Calculations on Hf$_{2}$Zr$_{3}$N$_{4}$ (C2/m) with r²SCAN yield a volume per atom of 13 A^3/atom.
Calculations on A15 W$_{3}$Si with r²SCAN yield a volume per atom of 15 A^3/atom.
With r²SCAN+rVV10, we obtain for BiMn$_{2}$O$_{6}$ (P$\bar{3}$1m) a volume per atom of 11 A^3/atom.
With r²SCAN, we obtain for AlSiCN (P3m1) a volume per atom of 10 A^3/atom.
With r²SCAN+rVV10, we obtain for InGeTe3 (R-3) a volume per atom of 32 A^3/atom.
Calculations on Ca$_{7}$Bi$_{3}$O$_{2}$ (Cmmm) with r²SCAN+rVV10 yield a volume per atom of 25 A^3/atom.
With r²SCANh, we obtain for Cu8In7SbSe8S8 (C2) a volume per atom of 23 A^3/atom.
In experiments on Cu11V6O26 (P-1), the volume is 11.49 Å³/atom (diffraction). With r²SCAN+U+rVV10, we obtain for Cu11V6O26 (P-1) a volume per atom of 11 A^3/atom.
With r²SCAN+rVV10, we obtain for HfTeSe$_{4}$ (P2/m) a volume per atom of 27 A^3/atom.
With r²SCAN, we obtain for TeSO$_{4}$ (Cc) a volume per atom of 15 A^3/atom.
When Pd (Fm-3m) is measured, the volume is 14.71 Å³/atom (diffraction). With r²SCAN+rVV10, we obtain for face-centered cubic Pd a volume per atom of 15 A^3/atom.
With r²SCAN, we obtain for Mg$_{3}$GaN (Pm$\bar{3}$m) a volume per atom of 15 A^3/atom.
With r²SCAN, we obtain for Nd$_{5}$Te$_{6}$ (C2/m) a volume per atom of 34 A^3/atom.
Calculations on Li$_{6}$Cu$_{8}$ZnMo$_{12}$O$_{48}$ (P1) with r²SCAN yield a volume per atom of 12 A^3/atom.
With r²SCAN+rVV10, we obtain for CdSnBiSb (R3m) a volume per atom of 36 A^3/atom.
In experiments on K2Hg3Ge2Se8 (Aea2), the volume is 28.50 Å³/atom (diffraction). With r²SCAN+rVV10, we obtain for K2Hg3Ge2Se8 (Aea2) a volume per atom of 29 A^3/atom.
With r²SCAN, we obtain for Sr$_{6}$BiFe(BO$_{3}$)$_{6}$ (R$\bar{3}$) a volume per atom of 13 A^3/atom.
With r²SCAN+rVV10, we obtain for CrB$_{11}$S$_{12}$O$_{54}$ (P1) a volume per atom of 11 A^3/atom.
Calculations on LuGa$_{3}$Al$_{8}$P$_{12}$ (P1) with B3LYP yield a volume per atom of 22 A^3/atom.
With r²SCAN, we obtain for Mn$_{5}$Al (Cmmm) (spin polarisation off) a volume per atom of 11 A^3/atom.
Calculations on Tl$_{2}$CdBr$_{2}$Cl$_{2}$ (I4/mmm) with r²SCAN+rVV10 yield a volume per atom of 31 A^3/atom.
As measured, KCu2NbSe4 (Ama2) has a volume of 25.42 Å³/atom (diffraction). Calculations on KCu$_{2}$NbSe$_{4}$ (Ama2) with r²SCAN yield a volume per atom of 26 A^3/atom.
With HSE, we obtain for ZnBeO$_{2}$ (Pna2$_{1}$) a volume per atom of 9 A^3/atom.
With r²SCAN+rVV10, we obtain for ordered Mg$_{0.2}$Cd$_{0.8}$Te (I$\bar{4}$) a volume per atom of 34 A^3/atom.